Compound; Symmetry; Case; experiment; Method; Remark; Result
In2Ga3AsSb4; R3m; -; -; DFT-r2SCAN; -; "lattice constant a 4.395 Å; lattice constant c 53.86 Å; density 5.533 g/cm³; mean distance to the nearest neighbour 2.633 Å"
AuAlTe₂; I-42d, no. 122; -; -; rev-vdW-DF2; without LO-TO splitting; highest zone-center phonon frequency 300 cm-1
Sr2BiCl; R-3m; -; -; DFT-r2SCAN; -; mean electron effective mass 0.22 m_e
NiO; R-3m, no. 166; ε_[11-20] = -1.5%, uniaxial; unstrained NiO (Fm-3m): volume 9.08 Å³/atom (diffraction); DFT-r2SCAN; -; volume 9.0 Å³/atom
zinc blende BeO; -; -3% isotropic strain within the (001) plane; unstrained BeO (P63mc): volume 6.90 Å³/atom (diffraction); PET-OMat-S (machine-learned potential); -; volume 6.8 Å³/atom
ordered Sn₀.₂₅Si₀.₇₅; P-6m2, no. 187; -; -; DFT-r2SCAN; without LO-TO splitting; highest zone-center phonon frequency 467 cm-1
ordered Mg₀.₈Zn₀.₂S₀.₄Se₀.₆; Imm2, no. 44; +1.5% isotropic strain within the (001) plane; -; DFT-r2SCAN; -; computed band gap 3.17 eV
VGa₂F₄; I4/mmm, no. 139; -; -; DFT-PBEsol; -; "shear modulus (Hill average) 31.62 GPa; Young's modulus (Hill average) 81.04 GPa; elastic constant C11 161.3 GPa; elastic constant C12 35.21 GPa; elastic constant C13 12.73 GPa; elastic constant C33 122.6 GPa"
TiSnPtSe6; P312; at 1.5 GPa; -; DFT-HSE06; -; computed smallest direct gap 0.842 eV
ordered Sc₀.₅In₀.₂₅Al₀.₂₅N; R3m, no. 160; +2.25% isotropic strain within the (0001) plane; -; AM05; -; computed smallest direct gap 1.673 eV
AlB3As4; R3m; -; -; DFT-r2SCAN; without LO-TO splitting; highest zone-center phonon frequency 684 cm-1
ZrMoS₃Te; P3m1, no. 156; at a pressure of 4 GPa; -; rVV10; without LO-TO splitting; highest zone-center phonon frequency 423 cm-1
alpha-Ti; P63/mmc; +2.4% biaxial strain in the (10-10) plane; -; AM05; -; lowest optical phonon at the zone centre (negative if imaginary) 120.9 cm⁻¹
Sr3Ca3GeO8; C2/m; -3% biaxial strain in the (001) plane; -; DFT-r2SCAN; -; computed band gap 2.42 eV
TiGeO₄; I-4m2, no. 119; -2.4% isotropic strain within the (110) plane; -; HISS; without LO-TO splitting; highest zone-center phonon frequency 812 cm-1
Cs₃AuC₄N₄; R3c, no. 161; -; -; optB86b-vdW; doubtful: it includes the strain energy of another functional's geometry; formation energy -0.25 eV/atom
BaBi₂S₄; R-3m, no. 166; in the SrBi₂S₄ lattice; -; rVV10; -; lowest optical phonon at the zone centre (negative if imaginary) 32.00 cm⁻¹
ordered Cd₀.₆Hg₀.₄S; R3m, no. 160; ε_[0001] = -1%, uniaxial; -; DFT-r2SCAN; -; "energy relative to the unstrained cell 0.509 meV/atom; uniaxial stress, positive in tension -0.633 GPa"
Pd₉Al₂Cd; P-3m1, no. 164; -; -; DFT-r2SCAN; -; formation energy -0.49 eV/atom
SrAs₃; C2/m, no. 12; in the BaAs₃ lattice; -; WC; -; density of states within about 0.2 eV of the Fermi level 0.120 states/eV per atom
ordered W₀.₄Mo₀.₆; I4/mmm, no. 139; -; -; DFT-HSE06; -; density of states within about 0.2 eV of the Fermi level 0.414 states/eV per atom
3R-AgInO₂; -; (11-20) in-plane biaxial strain of +1.6%, no out-of-plane cell relaxation; unstrained AgInO2 (3-layer polytype, R-3m): smallest direct gap 3.0 eV (powder, diffuse reflectance); M08-SO; -; computed smallest direct gap 5.151 eV
LaYCu₂O₂Te₂; P4mm, no. 99; -; -; DFT-r2SCAN; -; lowest optical phonon at the zone centre (negative if imaginary) 33.84 cm⁻¹
HfGeN₂O; I4mm, no. 107; -; -; DFT-r2SCAN; -; "density 6.446 g/cm³; mean distance to the nearest neighbour 1.891 Å; lattice constant a 3.817 Å; lattice constant c 10.44 Å; mean distance from the Ge site to its 5 nearest neighbours 1.960 Å"